Compound & Symmetry & Case & Theory & Atomic volume [Å³/atom] & lab value \\
\hline
IrO$_{2}$ (iridium dioxide) & P4$_{2}$/mnm, No. 136 & +1% uniaxial strain along [110] & PBEsol & 10.6 & unstrained IrO2 (P42/mnm): volume = 10.68 Å³/atom (diffraction) \\
Pd5Al7 & I4mm & - & PBEsol & 16.4 & - \\
AlB$_{2}$N$_{3}$ & P6$_{3}$mc, No. 186 & at 4 GPa & LDA & 7.1 & - \\
Hf$_{2}$Sn$_{2}$SeS & P4mm, No. 99 & - & LDA & 19.9 & - \\
Cs2KLa3Te3Se3 & P1 & - & r²SCAN & 39.0 & - \\
W2TiSiC4 & P3m1 & +1% biaxial strain in the (0001) plane & BEEF-vdW & 12.5 & - \\
K$_{4}$H$_{2}$ClBr & P2/m, No. 10 & -1.5% biaxial strain in the (001) plane & r2SCAN+D4 & 27.6 & - \\
BaSr$_{2}$Cd & I4/mmm, No. 139 & - & PBEsol & 43.6 & - \\